## intermetallic CoNi3Cu2 (Pmn2_1, orthorhombic), (100) slab, 3.7-Å-thick slab
HSE03 results
density of states within about 0.2 eV of the Fermi energy: 0.252 states/eV per atom
max. atomic spin moment ms: 2.164 μB

## Sc2HfPd3Ge3 (scandium hafnium palladium germanide) (Amm2, orthorhombic), (110) slab, 3.7-Å-thick slab
DFT (r2SCAN) results
density of states within about 0.2 eV of the Fermi energy: 0.500 states/eV per atom

## AuGa2 (Fm-3m), (111) surface, 10.5 Å film
DFT (LDA) results
density of states within about 0.2 eV of the Fermi energy: 0.443 states/eV per atom

## intermetallic CaRu4Sn6 (I-42m, tetragonal), Bi incorporated on the Sn sublattice (site 1 of 2), 1/18 substitution
r2SCAN+SOC results
density of states within about 0.4 eV of the Fermi energy: 0.566 states/eV per atom

## intermetallic SrLaCo (Cmcm, orthorhombic), (001) slab, 7.9-Å-thick slab
hybrid DFT (HSE06) results
remark: doubtful: it includes the strain energy of another functional's geometry
surface formation energy: 0.52 J/m^2

## CaZnSbH (R-3m, rhombohedral)
DFT-PBEsol results
ΘD (elastic): 318.4 K

## intermetallic Ta2Co3Au2 (R-3m, rhombohedral), (0001) slab, 19.9-Å-thick slab
PBEsol+DMFT results
largest local d moment surviving at long times in the paramagnet: 0.549 μB
largest instantaneous d-shell magnetic moment: 1.523 μB
quasiparticle mass enhancement 1/Z: 1.436

## intermetallic PtPd3Ni4 (I4/mmm, tetragonal), (100) slab, 7.5-Å-thick slab
r2SCAN+rVV10 results
net magnetic moment μ: 0.67 μB/atom

## SrCaZr2N4 (strontium calcium zirconium nitride) (Imma, orthorhombic)
r2SCAN-L results
remark: doubtful: it includes the strain energy of another functional's geometry
formation energy referenced to the Imma phases of CaZrN2 and SrZrN2: 64.77 meV/atom

## Zr6CuAs2 (zirconium copper arsenide) (P-62m, hexagonal), (10-10) slab, 6.4-Å-thick slab
optPBE-vdW results
work function Φ: 3.83 eV

## Ta3Pd (Pm-3n), Zn substituting for Pd, 1 in 8
MS-PBEl results
density of states within about 0.4 eV of the Fermi energy: 0.933 states/eV per atom

## intermetallic Mg3YSc3, film, in (0001) orientation,, film thickness ~13 Å, plane indexed on the ordered lattice, Cd replacing the outermost Mg atoms
DFT-PBEsol results
avg. NN distance rNN: 3.067 Å
z_max − z_min of the atomic positions: 10.73 Å
dNN between a substituted site and the rest of the film: 3.023 Å

## MgGa2Se2Te2 (P1, triclinic)
PBE0 results
theoretical widest band gap in the vicinity of the Fermi level: 3.086 eV
theoretical highest occupied to lowest unoccupied eigenvalue gap: 3.086 eV

## triclinic CuWO4, Mn incorporated on the Cu sublattice, 1/4 substitution
DFT-PBEsol results
remark: not the ground state
density of states within about 0.4 eV of the Fermi energy: 0.224 states/eV per atom
spin polarization near the Fermi level: -52.07 %
total spin moment per cell: 6 μB
max. atomic spin moment ms: 3.257 μB

## Pt2PdTe6 (P-31m), (10-10) surface, 12.1 Å film
DFT-PBEsol results
work function Φ: 4.88 eV

## Y2C (Fd-3m)
DFT (r2SCAN) results
lattice parameter a: 10.35 Å
mass density: 4.554 g/cc
avg. NN distance rNN: 2.497 Å
minimum distance between any two atoms: 2.497 Å

## B2 YbIr
N12 results
average volume per atom: 17.8 A^3/atom
experimental value: volume 18.73 Å³/atom (diffraction)

## Sc4ZnC2Bi (P-6m2), (11-20) surface, 8.4 Å film
DFT (r2SCAN) results
surface formation energy: 1.24 J/m^2

## MgO (Fm-3m), Ag substituting for Mg, 1 in 16
LAK results
theoretical widest band gap in the vicinity of the Fermi level: 3.798 eV
theoretical highest occupied to lowest unoccupied eigenvalue gap: 0.000 eV
experimental value: undoped MgO (Fm-3m): band gap 7.7 eV (direct, optical)

## Ru2NiCu (P4/mmm), (110) surface, 5.4 Å film
r2SCAN+rVV10 results
work function Φ: 4.92 eV

## Ni3In (P63/mmc), (0001) surface, 6.2 Å film
MACE-MPA-0 (machine-learned potential) results
surface formation energy: 1.46 J/m^2

## Rb3OI (P6_3/mmc, hexagonal), neutral vacancy on the I sublattice, 30-atom simulation cell, with respect to the elemental phases
WC results
remark: doubtful: it includes the strain energy of another functional's geometry
E_form: 3.59 eV

## AuAg3 (Cmcm), (110) surface, 9.9 Å film
rMS-RPBEl results
theoretical band gap Eg: 0.00 eV

## defect chalcopyrite ZnGa2Se4
hybrid DFT (HSE06) results
theoretical widest band gap in the vicinity of the Fermi level: 2.521 eV
theoretical highest occupied to lowest unoccupied eigenvalue gap: 2.521 eV
experimental value: band gap 2.2 eV (defect chalcopyrite, 298 K, approximate)

## HfNb2Si2 (hafnium niobium silicide) (P4/mbm, tetragonal)
r2SCAN+SOC results
remark: doubtful: it includes the strain energy of another functional's geometry
E_f: -0.81 eV per atom

## InAl5N3As3 (Cm, monoclinic), Sb incorporated on the As sublattice (site 2 of 3), 11.1% Sb doping
DFT (r2SCAN) results
lattice parameter a: 13.39 Å
unit-cell parameter b: 3.647 Å
unit-cell edge length c: 8.617 Å
average bond length at the dopant site (4 nearest neighbors): 2.536 Å
per-atom volume change ΔV/V0: 1.648 %

## ordered AlP0.5As0.5 (Pca2_1, orthorhombic), neutral Al-on-As antisite, 32 atoms/cell
hybrid DFT (HSE06) results
theoretical widest band gap in the vicinity of the Fermi level: 0.769 eV
theoretical highest occupied to lowest unoccupied eigenvalue gap: 0.769 eV

## Li4YLu3Pt4Ge4 (P-43m)
DFT-PBEsol results
average volume per atom: 16.3 A^3/atom

## intermetallic Co2AgAl (P3m1, trigonal)
DFT-PBEsol results
theoretical band gap Eg: 0.00 eV

## intermetallic PdNi2Sn4 (C2/m, monoclinic)
DFT (LDA) results
density of states within about 0.2 eV of the Fermi energy: 0.393 states/eV per atom

## Y2Sc5AlN8 (C2/m), C substituting for N (next to 4 Sc and 2 Y), 1 in 16
DFT (r2SCAN) results
lattice parameter a: 10.14 Å
unit-cell parameter b: 4.635 Å
unit-cell edge length c: 9.161 Å
average bond length at the dopant site (6 nearest neighbors): 2.335 Å
per-atom volume change ΔV/V0: 0.649 %

## HfTiS2Se2 (Pm, monoclinic), two-dimensional structure, number of layers: 2
r2SCAN+D3(BJ) results
CBM depth below vacuum: 5.50 eV